Calculated properties

According to GW (G₀W₀@HSE06), Mg$_{16}$GeC$_{7}$ (Fm$\bar{3}$m) (start: HSE06) has a calculated VBM–CBM gap of 0.94 eV.

At the HSE06+D3 level, α-PbF$_{2}$ shows a mean atomic volume of 15.8 Å³ per atom. Measurements on it find a volume of 15.91 Å³/atom (diffraction).